DFT results

With r2SCAN meta-GGA, we obtain for Hg3S2Se in P-3m1 a density of states within about 0.2 eV of the Fermi level of 0.383 states/eV per atom.
Calculations on Pb₂NbSnO₆ in Fm-3m with DFT (PBE) yield a density of states within about 0.2 eV of the Fermi level of 0.422 states/eV per atom.
Calculations on tetragonal MoO₂ (relaxed from the rutile structure) with r2SCAN meta-GGA (remark: doubtful) yield a density of states within about 0.2 eV of the Fermi level of 0.191 states/eV per atom and a spin polarisation near the Fermi level of 100 %.
Calculations on GaGeSbTe₄ in I-4m2 with r2SCAN meta-GGA yield a density of states within about 0.2 eV of the Fermi level of 0.434 states/eV per atom.
Calculations on Zr3CN in R3c (+2% biaxial strain in the (0001) plane) with DFT (PBE) yield a density of states within about 0.2 eV of the Fermi level of 0.760 states/eV per atom.
With DFT (PBEsol), we obtain for NiFe in P4/nmm ((110)-plane biaxial strain: +1%) a density of states within about 0.2 eV of the Fermi level of 0.931 states/eV per atom, a mean Fermi velocity of 3.022 10⁵ m/s, a spin polarisation near the Fermi level of -41.94 % and a largest spin moment on one atom of 2.514 μB. In the lab, unstrained NiFe (alloy, Fm-3m) shows an ordered moment of 2.6 μB (for Fe, neutron diffuse scattering).
With optB88-vdW, we obtain for TiSi₂C₃ in P3m1 a density of states within about 0.2 eV of the Fermi level of 0.329 states/eV per atom.
With PBE+D3(BJ), we obtain for WReSe4 in P-6m2 (at 2 GPa) a density of states within about 0.2 eV of the Fermi level of 0.527 states/eV per atom.
With TPSS, we obtain for HfZrWC in P-6m2 a density of states within about 0.2 eV of the Fermi level of 0.888 states/eV per atom.
Calculations on TaWTe₈ in P422 (ε = -1.5% along [001], all other strain components zero) with DFT (PBE) yield a density of states within about 0.2 eV of the Fermi level of 0.404 states/eV per atom, an energy relative to the unstrained cell of 2.294 meV/atom and a uniaxial stress, positive in tension of -1.420 GPa.
Calculations on Pd₂Mg₃ in P-3m1 with DFT (PBEsol) yield a density of states within about 0.2 eV of the Fermi level of 0.378 states/eV per atom, a Drude plasma energy (mean over directions) of 6.547 eV, a Drude plasma energy (in the basal plane) of 6.452 eV, a Drude plasma energy (along c) of 6.734 eV, a resistivity times mean free path, ρλ (mean over directions) of 10.38 10⁻¹⁶ Ω m² and a resistivity times mean free path, ρλ (in the basal plane) of 10.86 10⁻¹⁶ Ω m².
With DFT-LDA, we obtain for VSe₂ in P-3m1 (remark: not the ground state) a density of states within about 0.2 eV of the Fermi level of 0.786 states/eV per atom and a largest spin moment on one atom of 0.000 μB.
With DFT (PBE), we obtain for FeNiP in Pm (remark: doubtful) a density of states within about 0.2 eV of the Fermi level of 0.410 states/eV per atom and a spin polarisation near the Fermi level of -53.06 %.
Calculations on Mn₂STe in Cm with DFT (PBE) (remark: doubtful) yield a density of states within about 0.2 eV of the Fermi level of 0.358 states/eV per atom and a spin polarisation near the Fermi level of -34.50 %.
With DFT (PBE), we obtain for Zr₂NbWC₄ in C2/m (under uniaxial strain of -1.2% in the [100] direction) a density of states within about 0.2 eV of the Fermi level of 0.344 states/eV per atom.
Calculations on CdSiAsF in P3m1 with MS2 yield a density of states within about 0.2 eV of the Fermi level of 0.323 states/eV per atom.
Calculations on D023 HfAl3 in I4/mmm with WC yield a density of states within about 0.2 eV of the Fermi level of 0.289 states/eV per atom.
With DFT-LDA, we obtain for a sheet of Ti2Sn2S7Se (+3.2% uniaxial strain along a shortest lattice vector, other dimensions held) a density of states within about 0.2 eV of the Fermi level of 0.155 states/eV per atom and a uniaxial stress, positive in tension of 2.052 N/m.
With DFT (PBE), we obtain for PdNi₃Ge₄ in Pm (under uniaxial strain of -3% in the [100] direction) a density of states within about 0.2 eV of the Fermi level of 0.333 states/eV per atom.
With DFT (PBE), we obtain for W₂GeSi in P-6m2 a density of states within about 0.2 eV of the Fermi level of 0.322 states/eV per atom and a mean Fermi velocity of 4.688 10⁵ m/s.
Calculations on rock-salt LaTe with MS2 yield a density of states within about 0.2 eV of the Fermi level of 0.670 states/eV per atom and a mean Fermi velocity of 6.771 10⁵ m/s.
With DFT (PBE), we obtain for ZrMoN₂ in P-3m1 (using the TiMoN₂ cell parameters) a density of states within about 0.2 eV of the Fermi level of 0.298 states/eV per atom and a mean Fermi velocity of 3.905 10⁵ m/s.
With r2SCAN+rVV10, we obtain for NbSn₂S₆ in P-3m1 (at 4 gigapascals) a density of states within about 0.2 eV of the Fermi level of 0.245 states/eV per atom.
With DFT (PBE), we obtain for Li₄AgInSn₂ in R-3m (under uniaxial strain of +1.5% in the [11-20] direction) a density of states within about 0.2 eV of the Fermi level of 0.337 states/eV per atom, an energy relative to the unstrained cell of 0.635 meV/atom and a uniaxial stress, positive in tension of 0.757 GPa.
Calculations on rammelsbergite (NiAs2) in Pnnm (+0.8% biaxial strain in the (001) plane) with LDA+SOC yield a density of states within about 0.2 eV of the Fermi level of 0.407 states/eV per atom.
With r2SCAN meta-GGA, we obtain for CuZr in Cm ((010)-plane biaxial strain: +3%, cell clamped out of plane) a density of states within about 0.2 eV of the Fermi level of 0.950 states/eV per atom.
With DFT-LDA, we obtain for AgIn₃ in I4/mmm ((001)-plane biaxial strain: -1%) a density of states within about 0.2 eV of the Fermi level of 0.415 states/eV per atom, a mean Fermi velocity of 12.68 10⁵ m/s, an energy relative to the unstrained cell of 1.599 meV/atom and a mean in-plane stress, positive in tension of -0.907 GPa.
With DFT-LDA, we obtain for Mg₅In in R32 a density of states within about 0.2 eV of the Fermi level of 0.421 states/eV per atom.
With DFT (PBEsol), we obtain for ZrMn₂ in Fd-3m a density of states within about 0.2 eV of the Fermi level of 1.085 states/eV per atom, a spin polarisation near the Fermi level of 37.34 % and a largest spin moment on one atom of 0.815 μB.
With DFT (PBE), we obtain for CdCoO2 in P-4m2 (remark: not the ground state) a density of states within about 0.2 eV of the Fermi level of 0.473 states/eV per atom, a mean Fermi velocity of 1.480 10⁵ m/s, a spin polarisation near the Fermi level of -91.19 %, a shear modulus (Hill average) of 14.53 GPa, a Young's modulus (Hill average) of 41.82 GPa and an elastic constant C11 of 165.9 GPa.
Calculations on PbSiGe2 in Pmm2 (on the lattice of SnSiGe2) with DFT-LDA (remark: doubtful) yield a density of states within about 0.2 eV of the Fermi level of 0.058 states/eV per atom.
With GFN1-xTB (tight binding), we obtain for Si₂CGe in P3m1 ((10-10)-plane biaxial strain: -2%) a density of states within about 0.2 eV of the Fermi level of 0.049 states/eV per atom, an energy relative to the unstrained cell of 10.42 meV/atom and a mean in-plane stress, positive in tension of -5.170 GPa.